| Crystal | Symmetry | Case | Method | Result | measured |
|---|---|---|---|---|---|
| Tl2Se5 | - | (010) film, about 12 Å thick | HISS+SOC | calculated smallest direct gap 1.241 eV | - |
| (100) BaAgSF surface | P4/nmm, No. 129 | 8.4 Å film | GGA-PBEsol | calculated smallest direct gap 1.557 eV | - |
| ordered MgSe<sub>0.8</sub>Te<sub>0.2</sub> | I-4m2, No. 119 | - | r²SCAN+D3(BJ) | calculated smallest direct gap 2.679 eV | - |
| LiScIrSb | F-43m | - | vdW-DF3-opt2 | calculated smallest direct gap 0.903 eV | - |
| Hg2SeTe | Pmn21 | (100) surface, 4.5 Å film | HSE12 | calculated smallest direct gap 2.170 eV | - |
| HfSn2GeO8 | Immm | (010) surface, 10.0 Å film | HSE | calculated smallest direct gap 2.534 eV | - |
| Ca<sub>2</sub>MgWN<sub>4</sub> | Pmn2<sub>1</sub>, No. 31 | - | HSE | calculated smallest direct gap 3.856 eV | - |
| MgCd<sub>2</sub>Zn<sub>3</sub>S<sub>6</sub> | P31m, No. 157 | - | AM05 | calculated smallest direct gap 1.957 eV | - |
| SiGeO4 | Cmmm | - | PBEsol+D3 | calculated smallest direct gap 3.034 eV | - |
| (100) Cs<sub>2</sub>PdH<sub>4</sub> surface | P4<sub>2</sub>/mnm, No. 136 | 9.2 Å film | HSE | calculated smallest direct gap 3.962 eV | - |
| (010) GaAlBAs<sub>3</sub> surface | Imm2, No. 44 | 11.3 Å film | HSE | calculated smallest direct gap 1.249 eV | - |
| (100) ordered Mg<sub>0.4</sub>Cd<sub>0.6</sub>Te surface | I-4m2, No. 119 | 6.9 Å film | HSE | calculated smallest direct gap 2.496 eV | Mg0.4Cd0.6Te (alloy, F-43m): band gap = 2.35 eV (film, 5 K) |
| (010) Ba<sub>2</sub>GeO<sub>2</sub>Te<sub>2</sub> surface | P2<sub>1</sub>/m, No. 11 | 15.9 Å film | GGA-PBEsol | calculated smallest direct gap 1.104 eV | - |
| (010) Ba<sub>2</sub>Se<sub>3</sub> surface | Cmc2<sub>1</sub>, No. 36 | 17.6 Å film | r²SCAN | calculated smallest direct gap 2.011 eV | - |
| (100) KSrBr<sub>3</sub> surface | Cmcm, No. 63 | 8.8 Å film | HISS+SOC | calculated smallest direct gap 5.085 eV | - |
| Hf2ZrS3Se3 | P31m | sheet, 3 layers | HSEsol+SOC | calculated smallest direct gap 1.978 eV; hole mass (harmonic mean over directions) 0.203 m_e | - |